DFT results

| formula | symmetry | case | theory | average volume per atom [Å3/atom] | experiment |
|---|---|---|---|---|---|
| IST | No. 71 | under 1 GPa | r2SCAN | 28.8 | - |
| strontium pyrovanadate | No. 12 | - | PET-MAD-S 1.6 (machine-learned potential) | 16.4 | Sr2V2O7 (P41): volume = 14.50 Å³/atom (diffraction) |